First-principles data

crystal  space group  functional  volume [Å³ per atom]  expt.
hexagonal K2SiF6  P6_3mc, #186  r2SCAN  14  volume = 14.16 Å³/atom (diffraction)
Zr9O  P-1  r2SCAN  21  -
trigonal KAg4I5  P3m1, #156  HSEsol  36  -
hexagonal LiMgN2  P6_3/mmc, #194  r2SCAN  9  -
tetragonal Pb3La2Nd4O6  I4/mmm, #139  r2SCAN  23  -
monoclinic LaB2N3  P2_1, #4  r2SCAN  12  -
hexagonal GdMgTl  P6_3/mmc, #194  PBE  26  -
orthorhombic CuZn2GaSe4  Pmn2_1, #31  r2SCAN+rVV10  22  -
hexagonal PrAuSn  P6_3mc, #186  r2SCAN  25  -
Ag3Au2Ga5O10  R3m  r2SCAN  12  -
orthorhombic NaYI2F2  Pmma, #51  HSE06+D3  22  -
cubic TlPaF6  Fm-3m, #225  r2SCAN  29  -
triclinic FeOCl2  P1, #1  r2SCAN+U  22  -
Ca2EuNi3Si3  P-62m  PBE  20  -
monoclinic Na3LaAl2P4  P2/m, #10  r2SCAN  23  -
tetragonal NaOsSn4  I4/mcm, #140  r2SCAN  23  -
KCuFe2S4  P2  r2SCAN  24  -
cubic Gd2PdZn  Fm-3m, #225  PBE  23  -
Mn2Cr3O8  C2/m  r2SCAN+U  11  -
orthorhombic MnTa3O6  Immm, #71  PBE  12  -
orthorhombic CsCoO2  Ima2, #46  r2SCAN+U  18  -
tetragonal Ni2CoGa  I4/mmm, #139  r2SCAN  11  -
rhombohedral CsZn2(BO3)Cl2  R32, #155  HSE06  23  -
rhombohedral Os2WMo2Cl15  R32, #155  r2SCAN+U+rVV10  24  -